## Ti4P2N3 in P63/mmc, No. 194
r2SCAN results
volume: 11.5 Å³/atom

## KVO2(SeO3) in P21
r2SCAN results
volume: 18.1 Å³/atom

## Ni3CoO6 in R3, No. 146
r2SCAN results
volume: 8.8 Å³/atom

## CaYMgTaO6 in Pc
r2SCAN results
volume: 11.8 Å³/atom

## La3CdAlS7 in P63, No. 173
r²SCAN+rVV10 results
volume: 23.1 Å³/atom

## LiPt5Cu3 in P-3m1, No. 164
PBEsol results
volume: 13.6 Å³/atom

## Mo10Ru15Ir14Zn21 in C2/m
r2SCAN results
volume: 14.0 Å³/atom

## Sc6SeS5 in C2/m, No. 12
r2SCAN results
volume: 18.1 Å³/atom

## YAuO2 in R-3m
HSEsol results
volume: 16.0 Å³/atom

## NbFeGe2 in Pbam, No. 55
r2SCAN results
volume: 14.7 Å³/atom

## Sc3In2N2 in R-3m, No. 166
r2SCAN results
volume: 16.4 Å³/atom

## Sr2Bi3FeO12 in P-31m, No. 162
r2SCAN results
volume: 15.1 Å³/atom

## La4Fe2GaAlO12 in R32, No. 155
HSE06 results
volume: 11.7 Å³/atom

## RbB4CN3 in Cmcm, No. 63
r2SCAN results
volume: 14.3 Å³/atom

## AcVO4 in Cmce, No. 64
r2SCAN results
volume: 16.2 Å³/atom

## Tl2ThTe3 in P63/mcm
r²SCAN+rVV10 results
volume: 37.1 Å³/atom

## In2Ti4V2N5 in P-3m1, No. 164
r2SCAN results
volume: 11.6 Å³/atom

## ZnPt17S36 in P2/m, No. 10
HSE06+D3 results
volume: 16.9 Å³/atom

## Cr3B7O13Br in F-43c, No. 219
r²SCAN+U results
volume: 9.3 Å³/atom
experimental value: volume = 9.30 Å³/atom (diffraction)

## W3SbSe5 in Pm
r²SCAN+rVV10 results
volume: 21.1 Å³/atom

## LuMgScTiO6 in R-3, No. 148
r2SCAN results
volume: 11.3 Å³/atom

## Sc10Sn6N in P-31m, No. 162
r2SCAN results
volume: 21.7 Å³/atom

## MnCoRhSb in F-43m, No. 216
r2SCAN results
volume: 14.7 Å³/atom

## TbRhAl2 in Cmcm, No. 63
r2SCAN results
volume: 18.8 Å³/atom